First-principles data

| crystal | space group | system | experiment | functional | work function Φ [eV] |
|---|---|---|---|---|---|
| tetragonal tungsten disilicide | - | (001) slab, 7.8 Å thin film | WSi2 (I4/mmm): work function 4.7 eV (300 K) | DFT (PBEsol) | 4.57 |
| TaMoGe₂Si₂ | - | (100) thin film, film thickness ~8 Å, plane indexed on the ordered lattice, Ti replacing the outermost Ge atoms | - | DFT (PBE) | 3.43 |
| TaMoS₄ | Pmmn, #59 | two-dimensional (2D) nanosheet, number of layers: 1 | - | DFT-LDA | 6.17 |
| 1T-nickel ditelluride | P3̄m1, #164 | (101̄0) slab, 16.6 Å thin film | NiTe2 (P-3m1): work function 4.5 eV (single crystal, (0001) face, 300 K, low-energy cutoff in two-photon photoemission) | DFT (PBEsol) | 4.77 |